According to PET-OMat-S (machine-learned potential), MgCd2Zn2S5 [Imm2] (+0.5% biaxial strain in the (001) plane) (remark: without LO-TO splitting) has a highest Γ-point phonon frequency of 369 1/cm.

According to PET-OMAD-S (machine-learned potential), Zr3Ti3Sn2Si [P-62m] has an incompressibility of 108 GPa.

According to HSE, Ge2ZrTiO8 [Imm2] (on the lattice of Hf2ZrTiO8) has a theoretical min. direct gap of 2.697 eV.

At the HSE level, Nb<sub>2</sub>Pd [I4/mcm, tetragonal] (-0.8% equibiaxial strain in (001)) (remark: without LO-TO splitting) shows a highest Γ-point phonon frequency of 310 1/cm.

At the r²SCAN level, Ni2InSb [P-6m2] shows a phonon-limited in-plane resistivity ρ<sub>ab</sub> at 300 K of 5.760 μΩ cm, a c-axis electron-phonon resistivity at 300 K of 19.26 μΩ cm, an e-ph coupling constant of 0.272 and an electron mean free path at 300 K of 12.94 nm.

At the GGA-PBEsol level, ScTiB4 [P6/mmm] (remark: doubtful: two programs disagree under PBEsol) shows an electrical resistivity at 300 K of 6 μΩ cm.

At the GGA-PBEsol level, Ba3SrBi2O [Immm] shows a transverse elastic wave velocity in the polycrystal of 1.861 km/s and a θ<sub>D</sub> from the mean sound velocity of 188.9 K.

At the r²SCAN level, Ag<sub>8</sub>Re [I4/mmm, tetragonal] shows a theoretical density of 11.26 g/cc, a mean nearest-neighbor separation of 2.876 angstrom, a cell parameter a of 8.750 angstrom, a c lattice constant of 4.041 angstrom and an Ag-site bond length averaged over the 12 nearest neighbours of 2.899 angstrom.

At the GGA-PBEsol level, S<sub>3</sub>SeZn<sub>4</sub> [Pmn2<sub>1</sub>, orthorhombic] shows a frequency of the lowest Γ-point optical mode (negative values denote imaginary frequencies) of 60.47 1/cm.

At the HSE level, Cd<sub>2</sub>S<sub>4</sub>Se<sub>3</sub>Zn<sub>5</sub> [R3m, rhombohedral] shows a theoretical min. direct gap of 1.704 eV.

Experimentally, ScB2 (P6/mmm) has a resistivity of 15 μΩ cm (295 K). At the GGA-PBEsol level, AlB2-type scandium diboride shows a phonon-limited in-plane resistivity ρ<sub>ab</sub> at 300 K of 7.257 μΩ cm, an e-ph coupling constant of 0.296 and an electron mean free path at 300 K of 14.18 nm.

According to HSE, LaRhSn<sub>3</sub> [I4mm, tetragonal] (remark: without LO-TO splitting) has a highest Γ-point phonon frequency of 232 1/cm.

According to HSE, CuIrZn<sub>4</sub> [P4/mmm, tetragonal] (remark: without LO-TO splitting) has a highest Γ-point phonon frequency of 202 1/cm.

At the AM05 level, Ge<sub>2</sub>MoSi<sub>2</sub>Ti [Amm2, orthorhombic] shows a volume per atom of 14 Å^3/atom.

According to r²SCAN, AlCuNiTi [F-43m, cubic] (P = 8 GPa) has a cell parameter a of 5.823 angstrom, a theoretical density of 6.631 g/cc, a mean nearest-neighbor separation of 2.521 angstrom, a minimum distance from Ti to its nearest neighbors of 2.521 angstrom, a longest Ti bond length in the first coordination shell of 2.521 angstrom and a relative volume change of -4.306 %.

At the TASK level, FeMnNi<sub>4</sub>Pt<sub>2</sub> [C222, orthorhombic] shows a DOS within ~0.4 eV of E<sub>F</sub> of 0.804 states/eV per atom, a spin polarisation near the Fermi level of -64.88 % and a largest single-site spin moment (m<sub>max</sub>) of 3.966 μ_B.